C6H10F6N2Si (P2/c): theory against experiment

### Volume
| source | value | notes |
|---|---|---|
| experiment | 9.40 Å³/atom | 100 K, diffraction |
| DFT-LDA | 8.716 Å³/atom | calculated |
| rVV10 | 9.366 Å³/atom | calculated |
| r2SCAN+rVV10 | 8.999 Å³/atom | calculated |
| r2SCAN+D3(BJ) | 9.094 Å³/atom | calculated |
| PET-MAD-S 1.6+D3(BJ) (machine-learned potential) | 9.111 Å³/atom | calculated |
| HSE06+D3 | 9.419 Å³/atom | calculated |